Calculated properties

With WC, we obtain for KScMo2O8 [P-3m1] (at 1.5 GPa) an average volume per atom of 16.7 A^3/atom.
Calculations on a sheet of Sb2Se2Te (+3% biaxial strain in its plane) with PET-OMAD-S (machine-learned potential) (remark: without LO-TO splitting) yield a highest phonon wavenumber at q = 0 (without LO–TO splitting) of 181 1/cm.
With DFT-PBEsol, we obtain for thiospinel cobalt(II,III) sulfide (remark: without LO-TO splitting) a highest phonon wavenumber at q = 0 (without LO–TO splitting) of 441 1/cm. As measured, Co3S4 (cubic thiospinel, Fd-3m) has a highest zone-centre phonon of 389 cm⁻¹ (film, Raman spectroscopy).
With DFT-r2SCAN, we obtain for GaAlNAs [P3m1] (remark: doubtful: it includes the strain energy of another functional's geometry) a ΔHf of -0.48 eV/atom.
With DFT-PBEsol, we obtain for YSc4N5 [I4/m, No. 87] (-1% biaxial strain in the (110) plane) (remark: without LO-TO splitting) a highest phonon wavenumber at q = 0 (without LO–TO splitting) of 574 1/cm.
Calculations on A-type Y2O3 [P-3m1] with DFT-PBEsol yield an a of 3.637 Å, a lattice constant c of 5.783 Å, a volumetric mass density of 5.660 g/cm3, an avg. NN distance rNN of 2.257 Å, a minimum first-shell distance around Y of 2.185 Å and a d_max from Y to its first coordination shell of 2.545 Å. In experiments on Y2O3 (Ia-3), the density is 5.01 g/cm³ (298 K).
With vdW-DF-cx, we obtain for TiWO5 [I4mm] (remark: doubtful) a harmonic mean of the directional hole effective masses of 1.446 m_e.
With PET-OMat-S (machine-learned potential), we obtain for Ga3Ge2 [R-3m, No. 166] (remark: doubtful: it includes the strain energy of another functional's geometry) a ΔHf of 0.13 eV/atom.
With HSE03, we obtain for Sn7Ge3Si2 [P3m1] (-2.4% uniaxial strain along [1-100]) a theoretical VBM–CBM gap of 0.00 eV.
Calculations on Pb2ZrSnO6 [Fm-3m, No. 225] with vdW-DF-C09 yield a CBM effective mass of 0.27 m_e.
Calculations on SnTiS2Se2 [P3m1] (-1% biaxial strain in the (0001) plane) with B3LYP (remark: doubtful: the step to a band edge, which was taken from another method's bands, may not hold here) yield a theoretical VBM–CBM gap of 1.17 eV.
Calculations on ScSbSe2Te [R3m, No. 160] with GW (G₀W₀@PBE) yield a theoretical smallest valence-to-conduction band gap at the same k-point of 1.447 eV.